When niobium vanadium oxide (NbV3O6) (R3) is calculated with r²SCAN+U, the modulus of rigidity is 88 GPa and the Young's modulus is 229 GPa.

When intermetallic ScTc2 (Fd-3m) is calculated with isotropic Eliashberg theory in r²SCAN, the isotropic Eliashberg Tc is 13.1 K. Experiment gives ScTc2 (P63/mmc) a superconducting temperature of 10.9 K.

We ran HSE06 on zinc-blende InSb (F-43m) and found that its volume per atom is 35.1 Å³/atom. Experimentally, it has a volume of 34.12 Å³/atom (diffraction).

When Tl2SrSb4Si4O20 (P-31m) (temperature: 300) is calculated with r²SCAN+rVV10, the largest eigenvalue of κ_lat (r2SCAN, phonon BTE, T = 300 K) is 11.72 W m⁻¹ K⁻¹, the lattice contribution to the thermal conductivity at 300 K (directional average, single isotope per element, r2SCAN + BTE) is 8.25 W m⁻¹ K⁻¹, the τ_4ph⁻¹/τ_tot⁻¹ for heat-carrying modes (r2SCAN-BTE, T = 300 K) is 9.0 %, the phonon MFP at 50% of cumulative κL at 300 K from the Boltzmann transport equation with r2SCAN is 18.1 nm, the r2SCAN-BTE κl ∥ a at 300 K is 11.72 W m⁻¹ K⁻¹ and the r2SCAN lattice thermal conductivity κL in the b direction at 300 K from the phonon Boltzmann equation is 11.72 W m⁻¹ K⁻¹.

When Li2CrW2O8 (P-1) is calculated with r²SCAN+U with the gap of HSE06, with independent particles, the k_film(193 nm) is 1.27 and the thin-film refractive index (n) at λ = 193 nm is 1.97.

When BeAlPTe (R3m) (carriers: electrons) is calculated with PBEsol, with the gap widened to HSE06's, the ion-clamped dielectric constant (Eg increased to the HSE06 value) is 7.2 and the total (electronic + ionic) dielectric constant with the gap shifted to that of HSE06 is 8.9.

When Ba4Zr3O10 (I4/mmm) is calculated with a fit to the RPA's screening (on r²SCAN's bands), the screening wavenumber is 1.39 Å⁻¹.

When CuGa3P2S2 (Pm) is calculated with HSE06, the calculated energy gap is 1.11 eV.